We ran r²SCAN, with independent particles on Sc4Ag3Ga in Im-3m and found that its extinction coefficient k of the film at 248 nm is 2.06 and its film n at 248 nm is 2.20. When α-Cu(IO3)2 is calculated with r²SCAN+U+rVV10, the formation energy per atom is -0.49 eV/atom. Experiment gives Cu(IO3)2 (phase not stated) a formation enthalpy of -389.5 kJ/mol (298 K). We ran DFT (r2SCAN) on ScNb3C4 in Cmmm and found that its volume is 11.4 Å³/atom. We ran phonons at Γ and the response to a field (r²SCAN+rVV10) on Sr3(BO3)As in P63/mmc (temperature: 900, bands: hse06, carriers: holes, doping: 19) and found that its zero-frequency dielectric constant ε(0) given to AMSET is 11.1 and its effective POP energy is 35 meV. When ThTe2I2 in C2/m is calculated with r²SCAN with independent particles and HSE06's gap, where absorption reaches 1 per μm (remark: by direct transitions alone, 0.60 eV above the indirect gap), the photon energy at α = 1 × 10⁴ cm⁻¹ is 1.84 eV. We ran DFT (r2SCAN) on RaSc(BO3)F2 in P-62c and found that its theoretical E_gap is 5.64 eV. When the (312) surface of WSi in P213 is calculated with DFT (r2SCAN), the specific surface energy is 2.60 J/m^2. When the (001) surface plane of CuCrSnS4 in P4122 is calculated with DFT (r2SCAN) (remark: may be polar), the specific surface energy is 0.68 J/m^2. When the (0001) surface of Cr2Mn3Ga in P-3m1 is calculated with DFT (r2SCAN), the specific surface energy is 1.66 J/m^2. We ran r²SCAN+rVV10 on GeAsSe in Pnna and found that its magnetic moment per atom is 0.00 μ_B/atom. When Cu2WO5 in C2/m is calculated with DFT (r2SCAN), the formation energy per atom is -1.47 eV/atom. When CaCdO2 in P4/mmm is calculated with DFT (r2SCAN), the theoretical E_gap is 1.01 eV. As measured, Cd0.5Ca0.5O (alloy, Fm-3m) has an optical gap of 2.83 eV. When HgCd4Te5 in I-4 is calculated with r²SCAN, on the structure from r²SCANh, the optical relative permittivity at the r²SCAN level is 8.46. When HoMn2PN in Cmcm is calculated with DFT (r2SCAN) (remark: 4f moments left out), the magnetic moment per atom is 0.00 μ_B/atom. When Sr2Cu2NpS5 in C2/m is calculated with r²SCAN with the gap of HSE06, with independent particles, the extinction coefficient k of the film at 193 nm is 1.30, the film n at 193 nm is 2.31 and the absorber thickness for OD = 3 at λ = 193 nm is 80 nm. We ran DFT (r2SCAN) on the (100) surface of CaRhIn in Pnma and found that its work function Φ is 2.76 eV. We ran DFT (r2SCAN) on C40 NbSi2 in P6222 and found that its line resistivity at 8 nm linewidth and 300 K (square cross-section, r2SCAN with any spin-orbit coupling correction) is 34.0 μΩ-cm, its τ_Drude (300 K, r2SCAN, SOC-corrected where applicable) is 13.2 fs, its phonon contribution to the resistivity at 77 K from Ziman's formula with the r2SCAN functional and any spin-orbit coupling (SOC) correction is 2.49 μΩ-cm, its ωp (r2SCAN + SOC correction, if any) is 3.47 eV, its phonon-limited TCR at 300 K (r2SCAN, including any SOC correction) is 0.411 % per K and its ρ_max/ρ_min over crystal directions is 1.86. We ran r²SCAN, of the electrons alone, at long wavelengths on Hg3GeO4 in P1 and found that its refractive index anisotropy (Δn) is 0.559 and its optical refractive index is 2.213. We ran DFT (r2SCAN) on Tl3TaO4 in Imm2 and found that its formation energy per atom is -1.77 eV/atom. We ran r²SCAN+U on GeVO4 in Cmmm and found that its incompressibility is 262 GPa. When PbGeO3 in R-3 is calculated with strained cells' levels (r²SCAN, without spin-orbit coupling), the electron DP constant is 2.6 eV. We ran DFT (r2SCAN) on ScMo in P4/nmm and found that its formation energy per atom is 0.02 eV/atom. When MgZn2Se3 in Cc is calculated with strained cells' levels (r²SCAN, without spin-orbit coupling), the electron DP constant is 5.3 eV. We ran r²SCAN, from the Fermi surface on ScCu3 in Pmmn and found that its mean free-carrier plasma frequency ωpl is 4.83 eV. We ran DFT (r2SCAN) on SrNi2Ir3 in P6/mmm and found that its calculated density is 13.36 g/cm³, its energy relative to the most stable decomposition products is 33 meV/atom, its cohesive energy per atom is 5.58 eV/atom and its N(EF) is 0.94 per eV per atom. We ran Boltzmann equation in r²SCAN+rVV10 on Cu2BeSiTe4 in I-42m and found that its proportion of κL due to wave-like phonon tunnelling at 300 K (Boltzmann equation, r2SCAN) is 0.53 %, its κph anisotropy ratio (max/min, 300 K, r2SCAN-BTE) is 1.29, its worst-direction phonon thermal conductivity kph at 300 K (Boltzmann transport, r2SCAN) is 12.27 W/(m K), its mean relative phonon linewidth at 300 K (BTE, r2SCAN) is 0.86 % and its direction-averaged lattice thermal conductivity κL at 300 K from dispersion-corrected r2SCAN is 14.64 W/(m K). We ran DFT (r2SCAN) on Ti4NbIn3 in P4/mmm and found that its elastic shear modulus is 44 GPa and its Young's modulus of elasticity is 117 GPa. When WCo2B4 in Immm is calculated with DFT (r2SCAN), the magnetic moment per atom is 0.00 μ_B/atom. We ran DD-r²SCANH with spin-orbit coupling on Tl2BeGeTe4 in I-42m and found that its theoretical E_gap is 0.76 eV. When Cd2SiO4 in Pnma (gap: HSE06, wavelength: 420, thickness: 500) is calculated with r²SCAN with independent particles and HSE06's gap, where absorption reaches 1 per μm (remark: 0.77 eV above the gap), the photon energy at α = 1 × 10⁴ cm⁻¹ is 4.19 eV. We ran DFT (r2SCAN) on Zr4Cu2In5 in P2/m and found that its elastic shear modulus is 50 GPa and its Young's modulus of elasticity is 128 GPa. We ran r²SCAN+rVV10 on Bi-II and found that its calculated density is 10.45 g/cm³, its energy relative to the most stable decomposition products is 67 meV/atom, its cohesive energy per atom is 2.46 eV/atom and its N(EF) is 0.51 per eV per atom. Measurements on Bi (A7, R-3m) find a density of 9.8 g/cm³ (293 K). Measurements on Bi (R-3m) find a cohesive energy of 49.7 kcal/mol (heat of atomization).